Calculated properties

CuNb3O8 [No. 14] by hybrid DFT (HSE06) -> lattice parameter a 7.575 Å, lattice constant b 5.041 Å, unit-cell edge length c 15.449 Å, lattice parameter β 107.02 deg; vs expt.: a = 7.536 Å (powder X-ray diffraction, on the paper's own axes)
NiPS3 [C2/m] by vdW-DF3-opt2 -> lattice parameter a 5.781 Å, lattice constant b 10.017 Å, unit-cell edge length c 6.477 Å, lattice parameter β 106.80 deg; vs expt.: a = 5.808, b = 10.095, c = 6.63 Å (powder X-ray diffraction, on the paper's own axes)
AlB2-type scandium diboride [No. 191] by r2SCAN0 -> lattice parameter a 3.137 Å, unit-cell edge length c 3.513 Å; vs expt.: a = 3.148 Å (AlB2 type, X-ray powder diffraction)
calcium metavanadate (CaV2O6) [No. 12] by AM05 (remark: it relaxed far from the starting structure) -> lattice parameter a 10.774 Å, lattice constant b 3.619 Å, unit-cell edge length c 7.171 Å, lattice parameter β 100.40 deg; vs expt.: a = 10.049, b = 3.671, c = 7.033 Å (powder XRD, on the paper's own axes)
LuIr2 [Fd-3m] by DFT (r2SCAN) -> lattice parameter a 7.479 Å; vs expt.: a = 7.443 Å (C15)
magnesium sulphide (MgS) [No. 216] by DFT (PBEsol) -> lattice parameter a 5.654 Å; vs expt.: a = 5.62 Å (zincblende)
ytterbium arsenide (YbAs) [No. 225] by DFT (PBE) -> lattice parameter a 5.809 Å; vs expt.: a = 5.698 Å (NaCl type)
1T-vanadium dichloride by HSE06+D3 -> lattice parameter a 3.543 Å, unit-cell edge length c 5.687 Å; vs expt.: a = 3.6, c = 5.83 Å (CdI2 type, X-ray powder diffraction)
Na2Be4(B2O5)(BO3)2 [P1] by r2SCAN+rVV10 -> lattice parameter a 8.825 Å, lattice constant b 12.637 Å, unit-cell edge length c 15.195 Å, interaxial angle alpha 90.00 deg, lattice parameter β 89.99 deg, lattice angle γ 69.46 deg
CeIn3 [No. 221] by DFT (PBEsol) -> lattice parameter a 4.622 Å; vs expt.: a = 4.688 Å (powder, 293 K, measured on cooling, X-ray diffraction)
monoclinic zirconium oxide [No. 14] by HSE06+D3 -> lattice parameter a 5.095 Å, lattice constant b 5.194 Å, unit-cell edge length c 5.243 Å, lattice parameter β 99.21 deg; vs expt.: a = 5.145, b = 5.208 Å (monoclinic (baddeleyite), on the paper's own axes)
SrHfO3 [Pnma] by r2SCAN+rVV10 -> lattice parameter a 5.780 Å, lattice constant b 8.142 Å, unit-cell edge length c 5.753 Å; vs expt.: a = 4.069 Å (perovskite, pseudocubic one-formula cell, on the paper's own axes)
BaNd2Ti3O10 [No. 11] by HSEsol (remark: it relaxed far from the starting structure) -> lattice parameter a 7.621 Å, lattice constant b 7.536 Å, unit-cell edge length c 14.301 Å, lattice parameter β 97.54 deg
fluorite terbium dioxide [No. 225], 4f electrons not frozen in the core by r2SCAN+U -> lattice parameter a 5.260 Å; vs expt.: a = 5.22 Å (fluorite type)
K3Cu3Th2S7 [Cmcm] by LAK -> lattice parameter a 4.106 Å, lattice constant b 14.112 Å, unit-cell edge length c 25.023 Å
cassiterite (stannic oxide) by rVV10 -> lattice parameter a 4.834 Å, unit-cell edge length c 3.268 Å; vs expt.: a = 4.738, c = 3.187 Å (tetragonal)
portlandite hydrated lime by rev-vdW-DF2 -> lattice parameter a 3.582 Å, unit-cell edge length c 4.828 Å; vs expt.: a = 3.58 Å
Be2SiO4 [R-3] by r2SCAN0 -> lattice parameter a 12.397 Å, unit-cell edge length c 8.196 Å; vs expt.: a = 12.45, c = 8.23 Å (phenakite)
body-centered cubic vanadium by revPBE+D3 -> lattice parameter a 2.926 Å; vs expt.: a = 3.026 Å
indium(I) iodide (InI) [No. 63] by rVV10 -> lattice parameter a 4.828 Å, lattice constant b 12.949 Å, unit-cell edge length c 4.909 Å; vs expt.: a = 4.75, b = 12.76, c = 4.91 Å (diffraction, on the paper's own axes)
filled skutterudite CaFe4Sb12 by r2SCANh -> lattice parameter a 9.228 Å; vs expt.: a = 9.171 Å (skutterudite)
EuCdGeS4 [No. 40] by RPBE -> lattice parameter a 10.580 Å, lattice constant b 10.480 Å, unit-cell edge length c 6.585 Å
half-Heusler titanium cobalt antimonide by vdW-DF2 -> lattice parameter a 6.034 Å; vs expt.: a = 5.872 Å (MgAgAs type (half-Heusler))
MgZn2-type ScFe2 by r2SCANh -> lattice parameter a 5.074 Å, unit-cell edge length c 8.191 Å; vs expt.: a = 4.954, c = 8.104 Å (powder, energy-dispersive XRD at zero pressure)
orthorhombic perovskite NGO by optB88-vdW -> lattice parameter a 5.590 Å, lattice constant b 7.777 Å, unit-cell edge length c 5.461 Å; vs expt.: a = 5.495, b = 7.687, c = 5.418 Å (diffraction, on the paper's own axes)
TiBe12 [I4/mmm] by optB86b-vdW -> lattice parameter a 7.318 Å, unit-cell edge length c 4.136 Å; vs expt.: a = 7.36, c = 4.195 Å (ThMn12 type)
xenotime yttrium orthophosphate by BLYP -> lattice parameter a 7.026 Å, unit-cell edge length c 6.110 Å; vs expt.: a = 6.89, c = 6.04 Å (xenotime, natural mineral)
beta-K2SO4-type barium orthosilicate by rVV10 -> lattice parameter a 7.559 Å, lattice constant b 5.849 Å, unit-cell edge length c 10.312 Å; vs expt.: a = 7.513, b = 5.772, c = 10.225 Å (diffraction, on the paper's own axes)
LuRh2 Laves phase by rev-vdW-DF2 -> lattice parameter a 7.421 Å; vs expt.: a = 7.412 Å (C15 Cu2Mg type)
spinel zinc cobaltite by DFT (PBEsol) -> lattice parameter a 8.039 Å; vs expt.: a = 8.11 Å (spinel structure)
CaZn2P2 [P-3m1] by PBE+D3 -> lattice parameter a 3.984 Å, unit-cell edge length c 6.711 Å; vs expt.: a = 4.038, c = 6.836 Å (trigonal P-3m1 Zintl phase, powder X-ray diffraction refinement)
CsTa3O6(SeO3)2 [No. 164] by r2SCAN+rVV10 -> lattice parameter a 5.542 Å, unit-cell edge length c 10.378 Å; vs expt.: a = 5.515, c = 10.571 Å (293 K, diffraction)